Computed values

At the DFT (PBE) level, CuZr (Pm-3m) shows a formation energy of -0.13 eV/atom. At the DFT (PBEsol) level, CoCu (P-6m2) shows a formation energy of 0.16 eV/atom. At the DFT (PBE) level, β-Si3N4 (P63/m before relaxation) (remark: doubtful: it includes the strain energy of another functional's geometry) shows a formation energy of -1.09 eV/atom. Experimentally, Si3N4 (P63/m) has a formation enthalpy of -828 kJ/mol (powder, 298.15 K, fluorine combustion calorimetry). At the MS2 level, GaP (R-3m) shows a formation energy of -0.28 eV/atom. As measured, GaP (F-43m) has a formation enthalpy of -103 kJ/mol (from red phosphorus, at 298 K, by solution calorimetry in liquid tin). According to DFT (PBE), SnGeSiN4 (Pm) (remark: doubtful: it includes the strain energy of another functional's geometry) has a formation energy of -0.09 eV/atom. According to PET-MAD-S 1.6 (machine-learned potential), BAlSbAs (P1) has a formation energy of 0.05 eV/atom. At the WC level, CuPt-ordered In2AsSb (R3m) shows a formation energy of -0.11 eV/atom. According to PET-OMat-S (machine-learned potential), KTiAsCl2 (P-6m2) has a formation energy of -1.30 eV/atom. According to PET-MAD-S 1.6 (machine-learned potential), Re2N (P6_3/mmc) has a formation energy of -0.06 eV/atom. In experiments on Re2N (phase not stated), the formation enthalpy is 1 kcal/mol, or 0.0145 eV/atom (298 K). According to PBE+D3(BJ), InGaSe2 (P-6m2) has a formation energy of -0.50 eV/atom. According to SevenNet-l3i5 (machine-learned potential), Hg6Sb3As (R-3m) has a formation energy of 0.17 eV/atom. At the rev-vdW-DF2 level, AlBNAs (P-6m2) shows a formation energy of -0.25 eV/atom. According to PW91, Al4PAs3 (Cm) has a formation energy of -0.59 eV/atom. According to DFT (PBEsol), AuCdGa4 (Pmn2_1) has a formation energy of -0.05 eV/atom. According to DFT (LDA), Sr3Ga2O5Cl2 (I4/mmm) has a formation energy of -2.85 eV/atom. At the DFT (PBE) level, BaAl2HfO6 (P4/mmm) shows a formation energy of -2.86 eV/atom. At the DFT (PBEsol) level, BaSrZr2O6 (Amm2) shows a formation energy of -3.39 eV/atom. According to revPBE, ZrPtNiSi2 (I-4m2) (remark: doubtful: it includes the strain energy of another functional's geometry) has a formation energy of -0.81 eV/atom. At the DFT (LDA) level, In5NP2As2 (R3m) (remark: doubtful: it includes the strain energy of another functional's geometry) shows a formation energy of -0.09 eV/atom. According to r2SCAN+rVV10, SiSn (P6_3mc) (remark: doubtful: it includes the strain energy of another functional's geometry) has a formation energy of 0.17 eV/atom. According to MACE-MPA-0 (machine-learned potential), Mg2ZnS3 (Immm) has a formation energy of -1.11 eV/atom. At the r2SCAN+D3(BJ) level, GeSc2Te4 (R-3m) shows a formation energy of -0.36 eV/atom. At the vdW-DF2 level, VZrSe4 (P-6m2) (remark: doubtful: it includes the strain energy of another functional's geometry) shows a formation energy of -0.85 eV/atom. According to PBE+D3(BJ), B3Al2As5 (C2) (remark: doubtful: it includes the strain energy of another functional's geometry) has a formation energy of -0.04 eV/atom. At the optB86b-vdW level, GeSb2Se2Te2 (I-4m2) shows a formation energy of -0.07 eV/atom. At the DFT (PBE) level, YGa2AlN4 (R3m) shows a formation energy of -0.55 eV/atom. According to PET-OMat-S+D3(BJ) (machine-learned potential), Al3P2As (Imm2) has a formation energy of -0.52 eV/atom. According to DFT (LDA), BaPbZr2O6 (P4/mmm) (remark: doubtful) has a formation energy of -3.24 eV/atom. According to DFT (PBE), La5ScO9 (P3m1) has a formation energy of -3.39 eV/atom. According to DFT (LDA), Sc2I3Br3 (R3) has a formation energy of -1.88 eV/atom. At the SevenNet-0 (machine-learned potential) level, Ba3Al2SnO8 (Cm) shows a formation energy of -2.52 eV/atom. At the SevenNet-0 (machine-learned potential) level, YZnGaO4 (R3m) shows a formation energy of -2.37 eV/atom.